First-principles data

KO₃Br (R3m), +1.2% biaxial strain in the (0001) plane; DFT-r2SCAN; cell volume per atom 17 Å³/atom; vs measured: unstrained KO3Br (R3m): volume = 16.95 Å³/atom (diffraction)
ordered Nb₀.₇₅Ta₀.₂₅N (P6̄m2), on the lattice of Nb3VN4; DFT (LDA); calculated electronic band gap 0.0 eV